DFT results

Task: estimate the DFT-r2SCAN result for La2SiO4Se in Pbcm.
Answer: computed smallest valence-to-conduction band separation at the same k-point 2.97 eV

Q: What does DFT-HSE06 give for Ga2ZnGeO6 in R3?
A: The computed smallest valence-to-conduction band separation at the same k-point is 4.40 eV.

Q: What does DFT-HSE06 give for magnesium zinc selenide (Mg4ZnSe5) in Cmc2_1?
A: The computed smallest valence-to-conduction band separation at the same k-point is 3.43 eV.

Task: estimate the DFT-HSE06 result for Sm2MgS4 in Fd-3m (remark: 4f levels left out).
Answer: computed smallest valence-to-conduction band separation at the same k-point 2.48 eV and computed Eg^SOC 2.43 eV

Q: What does DFT-HSE06 give for AlAs3O6 in Cmc2_1?
A: The computed smallest valence-to-conduction band separation at the same k-point is 4.76 eV.

Task: estimate the DFT-HSE06 result for indium gallium aluminum oxide (InGa2AlO6) in C2/c.
Answer: computed smallest valence-to-conduction band separation at the same k-point 3.88 eV and computed Eg^SOC 3.85 eV

Task: estimate the DFT-HSE06 result for PN5S3F2 in R3m.
Answer: computed smallest valence-to-conduction band separation at the same k-point 3.77 eV

Task: estimate the DFT-HSE06 result for Sr2ZnAsN in P21/m.
Answer: computed smallest valence-to-conduction band separation at the same k-point 1.60 eV

Task: estimate the DFT-HSE06 result for cesium potassium palladium fluoride (CsK2PdF5) in P4/mbm.
Answer: computed smallest valence-to-conduction band separation at the same k-point 4.67 eV

Q: What does DFT-r2SCAN give for KGeSb in P6_3mc?
A: The computed smallest valence-to-conduction band separation at the same k-point is 0.55 eV and the computed Eg^SOC is 0.43 eV.

Q: What does DFT-HSE06 give for AgVF6 in C2/m?
A: The computed smallest valence-to-conduction band separation at the same k-point is 2.84 eV, the crystallographic density Dx is 3.13 g/cm^3 and the energy relative to the most stable decomposition products is -40 meV/atom.

Q: What does DFT-HSE06 give for YSO in C2/c?
A: The computed smallest valence-to-conduction band separation at the same k-point is 6.20 eV.

Q: What does DFT-HSE06 give for holmium silver selenide (HoAgSe2) in P2_12_12_1 (remark: 4f levels left out)?
A: The computed smallest valence-to-conduction band separation at the same k-point is 1.95 eV and the computed Eg^SOC is 1.93 eV.

Task: estimate the DFT-HSE06 result for Gd2K2Sb2Se9 in C2/m.
Answer: computed smallest valence-to-conduction band separation at the same k-point 1.62 eV

Task: estimate the DFT-HSE06 result for Tl2Cu2SnS4 in Ibam.
Answer: computed smallest valence-to-conduction band separation at the same k-point 1.54 eV and computed Eg^SOC 0.86 eV
Experimentally, it has a band gap of 1.4 eV (powder).

Task: estimate the r²SCAN+rVV10 result for aluminum titanium telluride (AlTi4Te8) in F-43m.
Answer: computed smallest valence-to-conduction band separation at the same k-point 0.23 eV and computed Eg^SOC 0.00 eV

Q: What does DFT-HSE06 give for inverse spinel magnesium orthostannate in Imma?
A: The computed smallest valence-to-conduction band separation at the same k-point is 4.48 eV.

Q: What does DFT-r2SCAN give for alpha-lithium nitride?
A: The computed smallest valence-to-conduction band separation at the same k-point is 1.69 eV.

Task: estimate the DFT-HSE06 result for Bi3FeO7 in C2221.
Answer: computed smallest valence-to-conduction band separation at the same k-point 0.19 eV

Q: What does DFT-HSE06 give for cadmium tantalum oxide (Cd3Ta2O8) in C2/c?
A: The computed smallest valence-to-conduction band separation at the same k-point is 4.17 eV.

Q: What does DFT-HSE06 give for mercury(II) iodide nitrate in Pnma?
A: The computed smallest valence-to-conduction band separation at the same k-point is 3.69 eV.

Task: estimate the HSE06+D3 result for CuAl5Te8 in P-42m.
Answer: computed smallest valence-to-conduction band separation at the same k-point 1.65 eV, computed Eg^SOC 1.45 eV, crystallographic density Dx 5.05 g/cm^3 and energy relative to the most stable decomposition products 8 meV/atom

Q: What does DFT-HSE06 give for Zn5Te4Se in P3m1?
A: The computed smallest valence-to-conduction band separation at the same k-point is 1.51 eV.

Q: What does DFT-HSE06 give for Ca2BN2F in Pnma?
A: The computed smallest valence-to-conduction band separation at the same k-point is 4.13 eV.